DFT results

Calculations on Al1 In1 P2 (space group P-4m2, tetragonal) (keeping the GaAlP₂ lattice) with MACE-MPA-0+D3(BJ) (machine-learned potential) yield a shear modulus (Hill average) of 28.42 GPa, a Young's modulus (Hill average) of 79.28 GPa, an elastic constant C11 of 183.6 GPa, an elastic constant C12 of 78.22 GPa, an elastic constant C13 of 116.3 GPa and an elastic constant C33 of 140.7 GPa.

With PET-OMat-S (machine-learned potential), we obtain for Ir3 O8 Ru1 (space group Cmmm, orthorhombic) a shear modulus (Hill average) of 100.9 GPa, a Young's modulus (Hill average) of 268.9 GPa, a Poisson's ratio (Hill average) of 0.332, a longitudinal speed of sound in a polycrystal of 6.259 km/s, a transverse speed of sound in a polycrystal of 3.138 km/s and an elastic Debye temperature of 472.9 K.

Calculations on fcc W with EAM (force field) (remark: doubtful: the cell is unstable against strain in DFT) yield a shear modulus (Hill average) of 251.4 GPa, a Young's modulus (Hill average) of 661.0 GPa, an elastic constant C11 of 700.1 GPa, an elastic constant C12 of 541.2 GPa, an elastic constant C44 of 516.1 GPa and a Poisson's ratio (Hill average) of 0.315. In the lab, W (Im-3m) shows a shear modulus of 151.4 GPa (single crystal, 298 K, same in all directions), a Young's modulus of 411 GPa (fiber) and a Poisson's ratio of 0.28 (polycrystal, 295 K).

Calculations on Sn6SSe3Te2 (space group Pm) with PET-OMAD-S (machine-learned potential) yield a shear modulus (Hill average) of 22.70 GPa, a Young's modulus (Hill average) of 58.47 GPa, a Poisson's ratio (Hill average) of 0.288, a longitudinal speed of sound in a polycrystal of 3.489 km/s, a transverse speed of sound in a polycrystal of 1.904 km/s and an elastic Debye temperature of 209.9 K.

With SevenNet-l3i5 (machine-learned potential), we obtain for PbSi2Ge3 (space group I-4m2) a shear modulus (Hill average) of 24.13 GPa, a Young's modulus (Hill average) of 64.66 GPa, an elastic constant C11 of 104.3 GPa, an elastic constant C12 of 46.05 GPa, an elastic constant C13 of 53.74 GPa and an elastic constant C33 of 89.71 GPa.

Calculations on Al3 Lu1 O6 (space group R3, rhombohedral) with SevenNet-l3i5 (machine-learned potential) yield a shear modulus (Hill average) of 101.5 GPa, a Young's modulus (Hill average) of 258.6 GPa, an elastic constant C11 of 362.4 GPa, an elastic constant C12 of 157.5 GPa, an elastic constant C13 of 98.83 GPa and an elastic constant C33 of 303.9 GPa.

Calculations on As3 In6 N1 P2 (space group P3m1, trigonal) with MACE-MPA-0 (machine-learned potential) yield a shear modulus (Hill average) of 22.49 GPa, a Young's modulus (Hill average) of 60.15 GPa, an elastic constant C11 of 91.16 GPa, an elastic constant C12 of 55.36 GPa, an elastic constant C13 of 37.13 GPa and an elastic constant C33 of 112.9 GPa.

With PBE, we obtain for Cu2 Ni1 (space group Fm-3m, cubic) a shear modulus (Hill average) of 9.60 GPa, a Young's modulus (Hill average) of 28.04 GPa, an elastic constant C11 of 122.6 GPa, an elastic constant C12 of 112.2 GPa and an elastic constant C44 of 14.44 GPa.

Calculations on Fe1 Mn1 Ni5 Pt1 (space group Immm, orthorhombic) with PET-OMat-S (machine-learned potential) yield a shear modulus (Hill average) of 92.26 GPa, a Young's modulus (Hill average) of 236.2 GPa, a highest zone-centre vibration of the computed cell of 272.5 cm⁻¹, an energy relative to the Amm2 order of 0.064 meV/atom, a Poisson's ratio (Hill average) of 0.280 and a longitudinal speed of sound in a polycrystal of 5.368 km/s.

With SevenNet-l3i5 (machine-learned potential), we obtain for Mg3ScGaO6 (space group R3m) a shear modulus (Hill average) of 57.16 GPa, a Young's modulus (Hill average) of 150.4 GPa, an elastic constant C11 of 218.2 GPa, an elastic constant C12 of 114.0 GPa, an elastic constant C13 of 86.33 GPa and an elastic constant C33 of 218.5 GPa.

With SevenNet-l3i5 (machine-learned potential), we obtain for Cd1 Hg1 S4 Zn2 (space group P3m1, trigonal) (P3m1 atomic arrangement with 30% mixed pairs) a shear modulus (Hill average) of 18.70 GPa, a Young's modulus (Hill average) of 50.69 GPa, an elastic constant C11 of 80.93 GPa, an elastic constant C12 of 47.14 GPa, an elastic constant C13 of 41.19 GPa and an elastic constant C33 of 108.8 GPa.

Calculations on C1 Ge1 (space group P3m1, trigonal) with PBEsol yield a shear modulus (Hill average) of 152.3 GPa, a Young's modulus (Hill average) of 358.8 GPa, an elastic constant C11 of 410.4 GPa, an elastic constant C12 of 91.72 GPa and an elastic constant C13 of 53.67 GPa.

Calculations on Cd1 Hg1 Te2 (space group P3m1, trigonal) with Stillinger-Weber (force field) yield a shear modulus (Hill average) of 17.09 GPa, a Young's modulus (Hill average) of 45.20 GPa, an elastic constant C11 of 66.61 GPa, an elastic constant C12 of 31.93 GPa, an elastic constant C13 of 28.80 GPa and an elastic constant C33 of 69.60 GPa.

Calculations on cubic perovskite PbTiO₃ with r2SCAN yield a shear modulus (Hill average) of 103.2 GPa, a Young's modulus (Hill average) of 262.7 GPa, an elastic constant C11 of 319.9 GPa, an elastic constant C12 of 129.2 GPa and an elastic constant C44 of 108.8 GPa. When it is measured, the C11 is 234 GPa (cubic paraelectric, 783 K) and the C44 is 62 GPa (cubic paraelectric, 783 K). When PbTiO3 (P4mm) is measured, the Young's modulus is 81 GPa (298 K).

Calculations on In1 O6 Sc3 (space group R3, rhombohedral) with MACE-MPA-0 (machine-learned potential) yield a shear modulus (Hill average) of 76.41 GPa, a Young's modulus (Hill average) of 198.4 GPa, an elastic constant C11 of 282.0 GPa, an elastic constant C12 of 132.6 GPa, an elastic constant C13 of 101.9 GPa and an elastic constant C33 of 246.0 GPa.

With PET-OMat-S (machine-learned potential), we obtain for Hf3Ti2N5 (space group Immm) a shear modulus (Hill average) of 142.7 GPa, a Young's modulus (Hill average) of 360.4 GPa, a Poisson's ratio (Hill average) of 0.263, a longitudinal speed of sound in a polycrystal of 6.450 km/s, a transverse speed of sound in a polycrystal of 3.660 km/s and an elastic Debye temperature of 546.0 K.

With rigid-ion Morse (force field), we obtain for Ba2SrTi3O9 (space group P-3m1) a shear modulus (Hill average) of 89.52 GPa, a Young's modulus (Hill average) of 227.3 GPa, an elastic constant C11 of 311.1 GPa, an elastic constant C12 of 104.0 GPa, an elastic constant C13 of 78.62 GPa and an elastic constant C33 of 334.9 GPa.

Calculations on Se2 Zr1 (space group P-3m1, trigonal) with PBE+D3(BJ) yield a shear modulus (Hill average) of 26.57 GPa, a Young's modulus (Hill average) of 63.75 GPa, an elastic constant C11 of 110.7 GPa, an elastic constant C12 of 22.03 GPa, an elastic constant C13 of 8.61 GPa and an elastic constant C33 of 48.26 GPa.

Calculations on Al2 Co1 Cu1 (space group R3m, rhombohedral) with MACE-MPA-0 (machine-learned potential) yield a shear modulus (Hill average) of 45.50 GPa, a Young's modulus (Hill average) of 121.6 GPa, an elastic constant C11 of 182.0 GPa, an elastic constant C12 of 104.3 GPa, an elastic constant C13 of 81.46 GPa and an elastic constant C33 of 216.6 GPa.

With GFN1-xTB (tight binding), we obtain for Mo1 S4 Ti1 (space group P-6m2, hexagonal) (remark: doubtful: it relaxed to a cell whose proportions differ from the given one's by over 8%) a shear modulus (Hill average) of 18.25 GPa, a Young's modulus (Hill average) of 49.26 GPa, an elastic constant C11 of 138.7 GPa, an elastic constant C12 of 49.47 GPa and an elastic constant C13 of 15.43 GPa.

With rev-vdW-DF2, we obtain for ZnO (space group F-43m) a shear modulus (Hill average) of 38.91 GPa, a Young's modulus (Hill average) of 106.5 GPa, an energy relative to the P42/mnm structure of -26.75 meV/atom, a Poisson's ratio (Hill average) of 0.369 and a longitudinal speed of sound in a polycrystal of 5.799 km/s. As measured, ZnO (P63mc) has a shear modulus of 45.6 GPa (ceramic, pore-free), a Young's modulus of 123.5 GPa (polycrystal, 298 K), a Poisson's ratio of 0.358 (single crystal) and a longitudinal speed of sound of 6350 m/s.

Calculations on Al1 Au1 Er1 (space group F-43m, cubic) with MACE-MPA-0 (machine-learned potential) yield a shear modulus (Hill average) of 19.14 GPa, a Young's modulus (Hill average) of 52.50 GPa, an elastic constant C11 of 94.38 GPa, an elastic constant C12 of 55.07 GPa, an elastic constant C44 of 18.80 GPa and a Poisson's ratio (Hill average) of 0.372.

With SevenNet-l3i5 (machine-learned potential), we obtain for Ga5AlN6 (space group Cm) a shear modulus (Hill average) of 97.46 GPa, a Young's modulus (Hill average) of 246.8 GPa, a Poisson's ratio (Hill average) of 0.266, a Vickers hardness (empirical estimate) of 14.72 GPa, a longitudinal speed of sound in a polycrystal of 7.449 km/s and a transverse speed of sound in a polycrystal of 4.205 km/s.

With r2SCAN, we obtain for Mg4 O8 Si1 Sn1 (space group F-43m, cubic) a shear modulus (Hill average) of 86.89 GPa, a Young's modulus (Hill average) of 222.0 GPa, an elastic constant C11 of 255.4 GPa, an elastic constant C12 of 121.4 GPa and an elastic constant C44 of 103.4 GPa.

With MACE-MPA-0 (machine-learned potential), we obtain for O6 Sn1 Te2 (space group P2₁/c, monoclinic) a shear modulus (Hill average) of 13.38 GPa, a Young's modulus (Hill average) of 33.38 GPa, a Poisson's ratio (Hill average) of 0.247, a longitudinal speed of sound in a polycrystal of 2.940 km/s, a transverse speed of sound in a polycrystal of 1.704 km/s and an elastic Debye temperature of 211.7 K.

Calculations on Si4 V3 Zr1 (space group Pm, monoclinic) with PET-MAD-S 1.6 (machine-learned potential) yield a shear modulus (Hill average) of 103.5 GPa and a Young's modulus (Hill average) of 256.6 GPa.

With SevenNet-l3i5 (machine-learned potential), we obtain for antiperovskite Ca₃BiN (space group Pm-3m, cubic) a shear modulus (Hill average) of 35.72 GPa, a Young's modulus (Hill average) of 87.77 GPa, an elastic constant C11 of 101.2 GPa, an elastic constant C12 of 30.29 GPa and an elastic constant C44 of 35.90 GPa.

Calculations on hexagonal-diamond Ge (space group P6₃/mmc, hexagonal) with PBE yield a shear modulus (Hill average) of 43.81 GPa, a Young's modulus (Hill average) of 105.6 GPa, an elastic constant C11 of 122.4 GPa, an elastic constant C12 of 31.14 GPa, an elastic constant C13 of 22.06 GPa and an elastic constant C33 of 143.1 GPa. In the lab, Ge (Fd-3m) shows a shear modulus of 55.7 GPa (isotropic average) and a Young's modulus of 128 GPa.

With MEAM (force field), we obtain for Co1 Cu1 (space group R-3m, rhombohedral) a shear modulus (Hill average) of 67.06 GPa, a Young's modulus (Hill average) of 180.7 GPa, an energy relative to the P-6m2 structure of -0.76 meV/atom, a Poisson's ratio (Hill average) of 0.347, a longitudinal speed of sound in a polycrystal of 5.720 km/s and a transverse speed of sound in a polycrystal of 2.767 km/s.

Calculations on Cu2SiO3 (space group Cmc21) with SevenNet-l3i5 (machine-learned potential) yield a shear modulus (Hill average) of 17.51 GPa and a Young's modulus (Hill average) of 47.17 GPa.

Calculations on Hf1 Mo1 N2 (space group P-3m1, trigonal) with SevenNet-l3i5 (machine-learned potential) yield a shear modulus (Hill average) of 97.69 GPa, a Young's modulus (Hill average) of 268.1 GPa, an elastic constant C11 of 441.1 GPa, an elastic constant C12 of 260.7 GPa, an elastic constant C13 of 292.9 GPa and an elastic constant C33 of 633.5 GPa.

Calculations on Ge1 Ir2 Pd2 Si3 (space group Pm, monoclinic) with PET-OMat-S (machine-learned potential) yield a shear modulus (Hill average) of 71.58 GPa and a Young's modulus (Hill average) of 187.2 GPa.